When monoclinic SnSc₆As₂Te₃ (C2/m) is calculated with DFT-r2SCAN, the CIELAB lightness is 66, the CIE 1976 a* coordinate is 3, the b* is 0.00 and the C* is 3.
When tetragonal TcRbO₂F₄ (P-42₁m) is calculated with r2SCAN+rVV10, the ΔHf is -2.24 eV atom⁻¹.
We ran DFT-r2SCAN on orthorhombic Mo₈WV₃ (Immm) and found that its V 3d PDOS at EF (states/eV/V atom) is 0.67, its W 5d PDOS at EF (states/eV/W atom) is 0.36 and its Mo 4d PDOS at EF (states/eV/Mo atom) is 0.37.
We ran DFT-HSE06 on dolerophanite (Cu₂O₅S) and found that its magnitude of the largest Cu magnetic moment within atomic spheres is 0.75 Bohr magnetons and its magnitude of the largest O magnetic moment within atomic spheres is 0.15 Bohr magnetons. Measurements on Cu2O5S (C2/m) find an ordered moment of 0.86 μB (monoclinic dolerophanite, for Cu, 1.5 K, neutron powder diffraction).
When rhombohedral NpGa₂InCl₆ (R3) is calculated with r2SCAN+rVV10, the shortest Ga–Cl distance is 2.74 Å, the shortest Np–Cl distance is 2.74 Å and the shortest In–Cl distance is 3.06 Å.
When Mn2FeIr (I-4m2) is calculated with DFT-r2SCAN, the Vzz(Fe) is -4.75 ×10²¹ V/m² and the (Vxx − Vyy)/Vzz at the Fe site is 0.00.
We ran DFT-r2SCAN on half-Heusler NiZrSb and found that its avg. Bader charge (Zr) is 1.50 e, its avg. Bader charge (Ni) is -0.81 e and its avg. Bader charge (Sb) is -0.70 e.
We ran DFT-r2SCAN on tetragonal AgIrTi₄ (P4/mmm) and found that its spectral position of the reflectivity minimum is 620 nm and its minimum reflectance of the dip is 55 %.
We ran r2SCAN+rVV10 on monoclinic Pu₂CrRb₃Te₆ (C2/m) and found that its magnitude of ms(Cr) with SOC is 3.37 Bohr magnetons and its magnitude of ms(Pu) with SOC is 4.78 Bohr magnetons.
We ran r2SCAN+U on tetragonal MnCoCuO₄ (P4₁22) and found that its conduction-band density-of-states effective mass is 1.3 m_e, its 300 K effective density of conduction-band states NC is 3.6e+19 cm^-3, its energy difference from the first conduction band to the next with the same spin is 0.06 eV, its energy separation to the opposite-spin conduction band minimum is 1.16 eV, its hole effective mass is 3.4 m_e and its effective hole mass for density of states calculations is 3.7 m_e.
When triclinic Na₂Nb₄O₁₉Se₄ (P-1) is calculated with r2SCAN shifted to the HSE06 gap, the photon energy hν at the 1 per micron onset of direct absorption is 4.17 eV, the theoretical offset of the absorption onset above the band gap is 0.33 eV, the photon energy hν at the 10 per micron onset of direct absorption is 4.66 eV, the absorption coefficient at 589 nm from direct transitions is 0.00 per μm and the theoretical maximum power conversion efficiency of a 0.5 μm thick solar cell from direct absorption is 0.0 %.
When trigonal RuMgK₂H₆ (P-3m1) is calculated with DFT-r2SCAN, the energy spacing of the two uppermost valence bands is 0.00 eV.
We ran DFT-r2SCAN on orthorhombic Ga₅Ba₃ (Cmcm) and found that its spectral position of the reflectivity minimum is 570 nm and its minimum reflectance of the dip is 45 %.
We ran DFT-r2SCAN on triclinic CsGdC₂O₆ (P-1) and found that its effective mass of holes in a direction inclined at 7° to [011] is 12 m_e and its effective mass of holes at 23° to the bc-plane normal is 50 m_e.
We ran DFT-r2SCAN on monoclinic Al₂Cu₄Zr₃ (C2/m) and found that its C46 is -6.5 GPa.
We ran DFT-r2SCAN on tetragonal Ni₆FeAs (P4/mmm) and found that its plasma frequency ωp is 4.25 eV, its rms band velocity at the Fermi level is 3.09 ×10⁵ m/s, its ρλ is 11.4 ×10⁻¹⁶ Ω m², its plasma frequency along the direction where it is lowest is 3.90 eV, its ħω_p (max) is 4.41 eV and its product of resistivity and electron mean free path along the most favourable axis is 10.8 ×10⁻¹⁶ Ω m².
We ran DFT-r2SCAN on tetragonal Ga₄Pt₃RuLa₂ (P-4m2) and found that its spectral reflectance R(λ) at 450 nm is 52 %, its spectral reflectance R(λ) at 550 nm is 55 %, its spectral reflectance R(λ) at 633 nm is 56 % and its spectral reflectance R(λ) at 650 nm is 57 %.
When CsRbCoI4 (P21/m) is calculated with r2SCAN+U+rVV10, the shortest Co–I distance is 2.60 Å, the shortest Rb–I distance is 3.64 Å and the shortest Cs–I distance is 3.82 Å.
When rhombohedral La₈GeSb₃Te₄ (R-3m) is calculated with r2SCAN+rVV10, the Bader volume averaged over La sites is 24.6 Å³, the Bader volume averaged over Ge sites is 39.0 Å³, the Bader volume averaged over Sb sites is 43.7 Å³ and the Bader volume averaged over Te sites is 43.9 Å³.
When monoclinic In₃YS₆ (P2₁/m) is calculated with DFT-HSE06, the theoretical bandgap energy is 1.98 eV.
When tetragonal Au₃₁Mn₉ (P4/m) is calculated with DFT-r2SCAN, the theoretical band gap including spin-orbit coupling is 0.00 eV.
We ran DFT-r2SCAN on CaCu2S2 (I41/amd) and found that its G is 20.9 GPa, its E is 55.2 GPa, its ν is 0.32, its theoretical density is 3.90 g/cm^3, its hydrostatic bulk modulus is 47.3 GPa and its universal elastic anisotropy (AU) is 0.75.
When trigonal YBa₃Sb₂O₉ (P-3m1) is calculated with DFT-r2SCAN, the ΔHf is -2.66 eV atom⁻¹.
We ran DFT-r2SCAN on hexagonal Zn₆Au₄Y (P-6m2) and found that its K0 is 108 GPa.
When monoclinic CrBaF₆ (C2/m) is calculated with r2SCAN+U, the effective mass of electrons is 21.00 m_e.
We ran DFT-r2SCAN on tetragonal PtPd₄Sr₂Sb₃ (P-4m2) and found that its unscreened Drude plasma frequency ħω_p is 4.37 eV, its minimum unscreened plasma energy over polarizations is 2.87 eV, its first (lowest) plasmon energy is 12.67 eV, its plasmonic quality factor −ε1/ε2 at 633 nm is 0.45, its solar-weighted absorptance of an optically thick sample is 41 % and its visible light transmittance of a 10 nm film is 40 %.
We ran DFT-r2SCAN on cubic RhBaP (P2₁3) and found that its Ba 5p orbital occupancy per atom is 6.0, its centre of gravity of the occupied Ba 5p states with respect to the Fermi energy is -13.43 eV, its Rh 4d orbital occupancy per atom is 8.6, its centre of gravity of the occupied Rh 4d states with respect to the Fermi energy is -2.41 eV, its P 3p orbital occupancy per atom is 4.0 and its centre of gravity of the occupied P 3p states with respect to the Fermi energy is -3.43 eV.
When NiAs-type CrSe is calculated with DFT-r2SCAN, the Cr 3d PDOS at EF (states/eV/Cr atom) is 0.37 and the Se 4p PDOS at EF (states/eV/Se atom) is 0.20.
We ran DFT-r2SCAN on triclinic FrSbO₅H₄ (P-1) and found that its Bader volume averaged over Fr sites is 39.5 Å³, its Bader volume averaged over Sb sites is 9.0 Å³, its Bader volume averaged over O sites is 16.8 Å³ and its Bader volume averaged over H sites is 2.0 Å³.
When monoclinic Ga₃PdCa₃ (C2/m) is calculated with DFT-r2SCAN, the CIELAB lightness is 80, the CIE 1976 a* coordinate is 1, the b* is 3 and the C* is 3.
When rhombohedral Sn₂TlLiI₆ (R3) is calculated with r2SCAN+rVV10, the Bader volume averaged over Li sites is 4.3 Å³, the Bader volume averaged over Tl sites is 32.9 Å³, the Bader volume averaged over Sn sites is 25.5 Å³ and the Bader volume averaged over I sites is 50.5 Å³.
When monoclinic AlAu₃Sc (C2/m) is calculated with DFT-r2SCAN, the Sc 3d orbital occupancy per atom is 2.0, the centre of gravity of the occupied Sc 3d states with respect to the Fermi energy is -2.84 eV, the Au 5d orbital occupancy per atom is 9.6, the centre of gravity of the occupied Au 5d states with respect to the Fermi energy is -5.32 eV, the Al 3p orbital occupancy per atom is 2.6 and the centre of gravity of the occupied Al 3p states with respect to the Fermi energy is -3.98 eV.